Simulation summary

compound & symmetry & system & method & remark & result & measured \\
\hline
tetragonal NaBa$_4$Al$_2$B$_8$O$_{18}$Cl$_3$ & No. 102 & (101) facet & DFT-r2SCAN & - & surface energy 0.91 J/m² & - \\
cubic ordered InSb$_{0.25}$As$_{0.75}$ & No. 215 & - & r²SCAN+rVV10 & - & elongation of the equilibrium shape 1; flatness of the equilibrium shape 1; share of the equilibrium shape on its main form of face 95 %; mean surface energy of the equilibrium shape 0.638 J/m²; formation energy of a 5 nm particle -0.147 eV per atom; sphericity of the equilibrium shape 0.92 & - \\
monoclinic ordered MnFe$_2$Ge$_{0.75}$Si$_{0.25}$ & No. 12 & - & DFT-r2SCAN & - & volume 11.6 Å³ per atom & - \\
tetragonal lithium calcium germanate (Li$_2$CaGeO$_4$) & No. 121 & - & G₀W₀@r²SCAN & - & calculated band gap by G0W0 7.33 eV & - \\
monoclinic Pb$_4$(CO$_3$)Br$_6$·H$_2$O & No. 11 & (001) facet & r²SCAN+rVV10 & - & semilocal electron affinity 3.58 eV; semilocal ionisation energy 6.95 eV & - \\
orthorhombic Sc$_4$TeS$_2$ & No. 63 & (130) facet & DFT-PBEsol & - & work function 3.15 eV & - \\
RhPb2 & I4/mcm & (110) surface & DFT-r2SCAN & on (110), O next to Pb, H to Rh & barrier to splitting adsorbed H2O in r2SCAN 1.02 eV; barrier to splitting gaseous H2O in r2SCAN 0.76 eV; energy of H2O's fragments side by side in r2SCAN 0.00 eV; transition-state energy for splitting H2O in r2SCAN 0.765 eV & - \\
hexagonal Sc$_5$Pd$_3$ & No. 193 & - & DFT-r2SCAN & - & formation energy -0.69 eV per atom & - \\
orthorhombic Pb$_3$CrO$_6$ & No. 36 & - & DFT-r2SCAN & - & shear modulus 9 GPa; Young's modulus 26 GPa & - \\
tetragonal zinc indium selenide (ZnIn$_2$Se$_4$) & No. 82 & - & DD-r²SCANH with spin-orbit coupling & - & excess of the least direct gap over the band gap by DD-r2SCANH 0.00 eV & - \\
triclinic OsBe$_7$Ge$_8$As$_{16}$ & No. 1 & (110) facet & DFT-r2SCAN & - & surface energy 0.78 J/m² & - \\
tetragonal Nb$_3$Al$_2$ & No. 127 & (201) facet & DFT-r2SCAN & - & surface energy 2.46 J/m² & - \\
AgCuZnGeTe4 & I-4 & - & DFT-HSE06 & - & calculated band gap 0.95 eV & - \\
monoclinic Pt$_6$B & No. 15 & - & DFT-r2SCAN & - & volume 14.4 Å³ per atom & - \\
rhombohedral perovskite BiAlO$_3$ & - & Sb incorporated on the Al sublattice ($\mathrm{Sb_{Al}}$) & r²SCAN, against HSE06's band edges & - & defect's deepest level, from the nearer band edge 0.47 eV & - \\
orthorhombic Ba$_5$Al$_2$Sb$_6$ & No. 55 & - & r²SCAN+rVV10 & - & magnetic moment 0.00 μB per atom & - \\
L12 ZrIr3 & Pm-3m & - & DFT-r2SCAN & - & magnetic moment 0.00 μB per atom & - \\
triclinic Bi$_8$CoSi$_7$O$_{28}$ & No. 1 & - & DFT-r2SCAN & - & shear modulus 32 GPa; Young's modulus 82 GPa & - \\
orthorhombic Ni$_5$GaAl$_2$ & No. 65 & (110) facet, ISPIN = 1 & DFT-r2SCAN & - & surface energy 2.08 J/m² & - \\
orthorhombic HfPd$_5$ & No. 65 & - & DFT-r2SCAN & - & density 12.65 g/cm³; energy above competing phases -16 meV/atom; cohesive energy 5.13 eV/atom; states at Fermi level 0.29 per eV per atom & - \\
CaFe3Ti4O12 & Im-3 & neutral Ti vacancy & r²SCAN+U & - & change of the net moment by a vacancy 4 μB & - \\
Cu2MgSnTe4 & I-42m & (001) surface & r²SCAN+rVV10 & may be polar & surface energy 0.88 J/m² & - \\
monoclinic cobalt dioxide (CoO$_2$) & No. 12 & (10$\bar{1}$) facet & r²SCAN+U & - & adsorption energy of CO on a metal or metalloid ion -0.87 eV & - \\
orthorhombic IrCdIn & No. 47 & - & DFT-r2SCAN & - & shear modulus 54 GPa; Young's modulus 142 GPa & - \\
tetragonal CuBe$_4$Cd$_3$Sn$_8$P$_{16}$ & No. 82 & - & DFT-r2SCAN & - & volume 22.0 Å³ per atom & - \\
orthorhombic Bi2Se3 & Pnma & Ge on Bi's site & the study of a defect in DD-RSH-CAM (with r²SCAN+rVV10's lattice and size correction) & - & defect's donor level by DD-RSH-CAM, below the conduction-band bottom 0.82 eV; defect's acceptor level by DD-RSH-CAM, above the valence-band top 0.75 eV; defect's deepest level by DD-RSH-CAM, from the nearer band edge 0.75 eV & - \\
orthorhombic bismuth tantalate (BiTaO$_4$) & No. 52 & - & DFT-HSE06 & - & volume 13.9 Å³ per atom & volume = 13.72 Å³/atom (diffraction) \\
MgHf4N5 & I4/m & neutral N vacancy, N-rich & DFT-r2SCAN & - & formation energy 4.21 eV & - \\
monoclinic Pb$_3$GeO$_5$ & No. 4 & - & DFT-r2SCAN & - & bulk modulus 30 GPa & - \\
orthorhombic Ti$_3$B$_4$ & No. 71 & (001) facet & RPBE & - & adsorption energy of whole N2 in RPBE -1.57 eV & - \\
orthorhombic LiMg$_{14}$AlO$_{16}$ & No. 47 & - & DFT-r2SCAN & - & shear modulus 133 GPa; Young's modulus 315 GPa & - \\
trigonal MoNiP$_8$ & No. 163 & - & DFT-r2SCAN & - & density 4.53 g/cm³; energy above competing phases 17 meV/atom; cohesive energy 4.05 eV/atom; states at Fermi level 0.14 per eV per atom & - \\